BEEF-vdW gives YAB (YAl₃(BO₃)₄) a bulk modulus of 184 GPa.

HSE gives KNb₃O₈ (space group Cmcm, #63) a calculated band gap of 4.20 eV. Experiment gives KNb3O8 (Cmcm) an optical gap of 3.7 eV (at an unstated temperature, on a powder).

HSE06+D3 predicts that orthorhombic bixbyite Mn₂O₃ has a calculated band gap of 2.25 eV. Experimentally, Mn2O3 (ζ, perovskite, P-1) has a band gap of 0.45 eV (direct).

rev-vdW-DF2 gives pyrite-type SiP₂ (space group Pa3̄, #205) a calculated band gap of 0.00 eV. In the lab, SiP2 (phase not stated) shows a band gap of 2.0 eV.

r2SCAN0 predicts that Tl₂CeP₂S₇ (space group P2₁/c, #14) has a formation energy of -1.00 eV per atom.

revPBE predicts that Bi₂CdS₄ (space group C2/m, #12) has a formation energy of -0.39 eV per atom.

r2SCANh gives CrC6O6 (space group Pnma) a calculated least direct gap of 4.63 eV.

r²SCAN predicts that Heusler Ni₂NbGa (space group Fm3̄m, #225) has a volume of 13.1 Å³ per atom.